DFT results

Calculations on Pt substituting for Al in Ti2AlN (space group P63/mmc) (5.56% Pt) with rMS-RPBEl yield a density of states N(E) averaged over approximately EF ± 0.4 eV of 0.430 states/eV per atom. With GGA-PBEsol, we obtain for Ti2Ni2AlBi (space group I-42d, tetragonal) a volume of 16.6 Å^3/atom. Calculations on Ti12CuNi3 (space group I4/mmm) with r²SCAN yield a volume of 15.3 Å^3/atom. Calculations on TaAu5 (space group Amm2, orthorhombic) with EAM (force field) yield a volume of 17.5 Å^3/atom. Calculations on Ti4Ga2CN (space group P-3m1, trigonal) with GGA-PBEsol yield a density of states N(E) averaged over approximately EF ± 0.4 eV of 0.396 states/eV per atom. Calculations on W2CoRuCu3Ni (space group C2/m, monoclinic) with PET-OMat-S (machine-learned potential) yield a volume of 12.9 Å^3/atom. Calculations on a neutral missing Ag atom (site 2 of 3) in HfAg3 (space group P4/nmm, tetragonal) (supercell of 32 atoms, under hafnium-rich conditions) with MACE-MPA-0 (machine-learned potential) yield an E_form of 0.60 eV. Calculations on the (100) face of VRu4Ge3 (space group I4/mmm, tetragonal) (8.4 Å thick layer) with r²SCAN yield a work function of 4.67 eV. Calculations on Mg2HfO4 (space group C2/m, monoclinic) with GGA-PBEsol yield an E_f of -3.02 eV atom⁻¹. Calculations on Na replacing Mo in Cr3Si-type Mo3Si (sublattice concentration 1/24) with LDA (remark: doubtful: it includes the strain energy of another functional's geometry) yield a substitution energy E_sub of 3.33 eV. Calculations on Zr replacing W (site 1 of 3) in W5Mo2C7 (space group P-6m2, hexagonal) (Zr doping level: 20%) with HSE yield a density of states N(E) averaged over approximately EF ± 0.4 eV of 0.220 states/eV per atom. With WC, we obtain for pyrochlore-type Sc2Si2O7 an E_f of -3.20 eV atom⁻¹. With r²SCAN, we obtain for the (11-20) face of BaAuGe (space group P-6m2, hexagonal) (8.9 Å thick layer) a calculated E_gap of 0.00 eV. Calculations on a neutral Te interstitial in MnTe2S6 (space group C2/m) (27-atom cell) with LDA (remark: doubtful: the moment doesn't fit the electron count, so bands are partly filled on this k-mesh) yield a total magnetic moment per cell of 8.706 Bohr magnetons and a maximum local spin moment of 3.221 Bohr magnetons. With LDA, we obtain for Ti5In2 (space group C2/m, monoclinic) a density of states N(E) averaged over approximately EF ± 0.4 eV of 1.193 states/eV per atom. Calculations on La3Y2Au3 (space group Immm) with GGA-PBEsol yield a bulk modulus B0 of 60 GPa. With LDA, we obtain for a neutral Ta self-interstitial in Sr2TaNbO6 (space group P4/mmm, tetragonal) (relative to the pure elements, supercell of 30 atoms) (remark: doubtful: it includes the strain energy of another functional's geometry) an E_form of 6.63 eV. Calculations on V8Sn (space group I4/mmm) with r²SCAN yield an E_f of -0.03 eV atom⁻¹. With HISS, we obtain for Pt9CuSn2 (space group P4/mmm, tetragonal) a density of states N(E) averaged over approximately EF ± 0.4 eV of 0.501 states/eV per atom. With GGA-PBEsol, we obtain for the (010) surface of CaLaNiCu (space group Amm2) (5.9 Å film) a density of states N(E) averaged over approximately EF ± 0.2 eV of 0.871 states/eV per atom. With r²SCAN, we obtain for the (100) face of Rb2AgVSe4 (space group Fddd, orthorhombic) (7.4 Å thick layer) an avg. NN distance rNN of 2.637 Å, a slab thickness between the outermost nuclei of 7.167 Å and a closest atom–atom distance of 2.248 Å. With vdW-DF3-opt2, we obtain for zincblende GaN (space group F-43m, cubic) a volume of 11.6 Å^3/atom. As measured, GaN (P63mc) has a volume of 11.52 Å³/atom (diffraction). With HSE, we obtain for Tl substituting for Hg (site 4 of 5) in MgHg5SeTe5 (space group Cm) (20% Tl) a calculated HOMO-LUMO gap of 0.000 eV. With optB88-vdW, we obtain for a sheet of W2Mo3S6Se4 (space group Cm) (2 layers) a calculated E_gap of 1.20 eV.